Calculated properties

Calculations on HgS2SeZn2 (space group P3m1, trigonal) with SevenNet-0 (machine-learned potential) yield an energy of formation of -0.54 eV per atom. Calculations on ordered In0.5Ga0.5Se (space group Cm, monoclinic) with HSE06 yield a computed smallest direct gap of 1.137 eV. Calculations on CsCl-type RuSi (fixed RuAl cell) with PBEsol yield a computed band gap of 0.00 eV. When unstrained RuSi (P213) is measured, the band gap is 0.26 eV (electrical transport). Calculations on GeS5Se5Sn4 (space group P3m1, trigonal) (under uniaxial strain of -1% in the [11-20] direction) with PBE+D3(BJ) yield a mean transverse strain of 0.366 %. With PBEsol, we obtain for AsBInN (space group R3m, rhombohedral) (fixed InBNP cell) a mean distance to the nearest neighbour of 1.801 Å and a mean distance from the As site to its 3 nearest neighbours of 2.076 Å. With HSE06, we obtain for cubic BaTiO3 (space group Pm-3m) (+1.6% biaxial strain in the (001) plane) a computed band gap of 2.97 eV. In experiments on unstrained BaTiO3 (Pm-3m), the band gap is 3.41 eV (thermal gap from high-temperature equilibrium conductivity (above 600 C), conductivity minimum vs PO2). With PBEsol, we obtain for MnO8SnTa2 (space group C2/m, monoclinic) (ferromagnetic (001) planes stacked antiferromagnetically) a volume of 14.4 Å³ per atom. With PBEsol, we obtain for CaPbPd2Zr (space group Cmmm, orthorhombic) (external pressure of 1 GPa) a density of states within about 0.2 eV of the Fermi level of 0.507 states/eV per atom. Calculations on NZr (space group P63/mmc, hexagonal) (under uniaxial strain of -0.5% in the [0001] direction) with AM05 (remark: doubtful) yield a mean Fermi velocity of 4.761 10⁵ m/s. Calculations on Co9LaMg2 (space group R-3m, rhombohedral) with PET-OMat-S (machine-learned potential) yield a lowest optical phonon at the zone centre (negative if imaginary) of 55.00 cm⁻¹. With PBEsol, we obtain for a freestanding sheet of SSeW (uniaxial strain ε_xx = +0.75%, x ∥ shortest lattice vector) (remark: doubtful) an ionization potential of 5.12 eV. With r2SCAN, we obtain for Hf4CN3 (space group Cmmm) a volume of 11.7 Å³ per atom. With LDA, we obtain for GeHfO8PbSi (space group P-1, triclinic) a hole mass (harmonic mean over directions) of 1.623 m_e. Calculations on NbO8TaV2 (space group Immm, orthorhombic) (ferromagnetic (110) planes stacked antiferromagnetically) with PBE yield a largest spin moment on one atom of 1.569 μB and an energy relative to the ferromagnetic start of 101.5 meV per V atom. Calculations on MoGa7 (space group Fm-3m) with PBEsol yield an energy of formation of 0.05 eV per atom. With PET-OMAD-S (machine-learned potential), we obtain for A15 Cr3Ge ((001)-plane biaxial strain: -1%) an energy relative to the unstrained cell of 3.754 meV/atom and a mean in-plane stress, positive in tension of -5.222 GPa. With PET-OMat-S (machine-learned potential), we obtain for ordered Sn0.2Si0.8 (space group R3m, rhombohedral) a volume of 23.2 Å³ per atom. With CHGNet 0.3.0 (machine-learned potential), we obtain for BrFNa2 (space group Pmmn, orthorhombic) a volume of 20.5 Å³ per atom. Calculations on CdMnSe2 (space group Cm) (+1.6% biaxial strain in the (010) plane, other dimensions held) with LDA (remark: doubtful) yield a hole mass (harmonic mean over directions) of 1.000 m_e. With MACE-MPA-0 (machine-learned potential), we obtain for Sn2BiTaO6 (space group Amm2) (remark: without LO-TO splitting) a top optical phonon of 752 cm⁻¹. With PBEsol, we obtain for BaSe3 (space group P-421m, tetragonal) ((001)-plane biaxial strain: +0.75%) (remark: without LO-TO splitting) a top optical phonon of 241 cm⁻¹. With SevenNet-0 (machine-learned potential), we obtain for CaEu (space group P4/mmm, tetragonal) (remark: not the ground state) a shear modulus (Hill average) of 7.07 GPa, a Young's modulus (Hill average) of 18.52 GPa, an elastic constant C11 of 27.00 GPa, an elastic constant C12 of 7.95 GPa, an elastic constant C13 of 13.65 GPa and an elastic constant C33 of 22.48 GPa. Calculations on ZrSi4Ge5 (space group R3m) with LDA yield a volume of 22.5 Å³ per atom. With SevenNet-0 (machine-learned potential), we obtain for AlInO3 (space group R32, rhombohedral) an energy of formation of -2.23 eV per atom. Calculations on MgO (under uniaxial strain of -0.75% in the [110] direction) with HSE06 yield a computed smallest direct gap of 6.230 eV. Measurements on unstrained MgO (rock salt, Fm-3m) find a band gap of 7.83 eV. Calculations on cubic AlN (space group F-43m, cubic) with PBE yield a volume of 10.7 Å³ per atom. In the lab, AlN (P63mc) shows a volume of 10.43 Å³/atom (diffraction). Calculations on K3PBr6 (space group Fm-3m) with vdW-DF-cx yield a volume of 34.1 Å³ per atom. With PBE, we obtain for O2Si (space group P6222, hexagonal) ((11-20)-plane biaxial strain: -1.5%) a mean in-plane stress, positive in tension of -3.003 GPa. With r2SCAN, we obtain for Hf2N4RuZr (space group Pmmm, orthorhombic) ((001)-plane biaxial strain: +1.6%) a volume of 11.5 Å³ per atom. With r2SCAN, we obtain for CoCrF6Rb (space group C2/m, monoclinic) a largest spin moment on one atom of 2.880 μB. Calculations on AsNb3P2 (space group Cm, monoclinic) with r2SCAN yield a volume of 16.5 Å³ per atom. With PET-OMat-S (machine-learned potential), we obtain for MoN3Ta2 (space group P-6, hexagonal) a lowest optical phonon at the zone centre (negative if imaginary) of 145.3 cm⁻¹.